Computed values

EAM (force field) predicts that Pt2Al3 [P-3m1, #164] (uniaxial ε_[11-20] = +2%, ε⊥ = 0) (remark: doubtful: the cell's symmetry or starting geometry may have kept it from a lower structure) has a strain energy of 1.275 meV per atom and a stress along the uniaxial loading direction (positive for tension) of 0.969 GPa.

r²SCAN predicts that InGa3Al2N6 [C222, #21] ((001) in-plane biaxial strain of -1%) has a static dielectric constant κ of 9.6.

When HgWO4 (C2/c) is measured, the highest zone-centre phonon is 924 cm⁻¹ (powder, Raman scattering at ambient pressure). PBEsol gives HgWO4 [I4_1/a, #88] (remark: without LO-TO splitting) an ω_max(Γ) of 872 cm^-1.

PBEsol predicts that Cd3HgSeS3 [Amm2, #38] has a V/N of 25.8 Å³ per atom.